First-principles data

SevenNet-0+D3(BJ) (machine-learned potential) gives InSb3Se2Te4 [R3m, #160] a wavenumber of the lowest-lying optical phonon at the Brillouin zone centre (negative if imaginary) of 15.65 cm⁻¹. PBEsol predicts that Li3SiC2 [Imm2, #44] has an electron effective mass of 0.84 m_e. PET-OMat-S (machine-learned potential) gives NbMoN2 [P-3m1, #164] an E_f of -0.7 eV/atom. PET-OMat-S (machine-learned potential) gives MnSe [P63/mmc, #194] (+0.5% [0001] uniaxial strain) an average volume per atom of 19 Å3/atom. Measurements on unstrained MnSe (P63mc) find a volume of 24.70 Å³/atom (diffraction). PBEsol predicts that HfGeSi2O8 [P3m1, #156] has an average volume per atom of 21 Å3/atom. SevenNet-0 (machine-learned potential) gives Zn2GeSiN4 [Pc, #7] (+2.25% biaxial strain parallel to (001)) an average volume per atom of 11 Å3/atom. PBEsol predicts that ordered Sn0.2Si0.8C [R3m, #160] (-0.75% biaxial strain parallel to (10-10)) has an average volume per atom of 11 Å3/atom. PBEsol predicts that NbRu [P-6m2, #187] has an average volume per atom of 15 Å3/atom. Measurements on NbRu (P4/mmm) find a volume of 15.21 Å³/atom (diffraction). LDA predicts that Al4C2Ge [R3m] has an average volume per atom of 14 Å3/atom. LDA gives KAlTe2 [P3m1, #156] (cell parameters taken from AgAlTe2) a mean magnitude of the group velocity on the Fermi surface of 1.937 10⁵ m/s. PBEsol predicts that LiAgGa2S4 [I-42m, #121] (+2.4% (001) biaxial strain, out-of-plane dimension fixed) has a mean nearest-neighbour (NN) spacing of 2.361 angstrom, a min. Ga–1NN distance of 2.321 angstrom and a maximum first-shell Ga–neighbour separation r_max of 2.321 angstrom. SevenNet-0 (machine-learned potential) predicts that CoNiSi4 [P4/mmm, #123] (-1.5% biaxial strain parallel to (001)) has a wavenumber of the lowest-lying optical phonon at the Brillouin zone centre (negative if imaginary) of 103.6 cm⁻¹.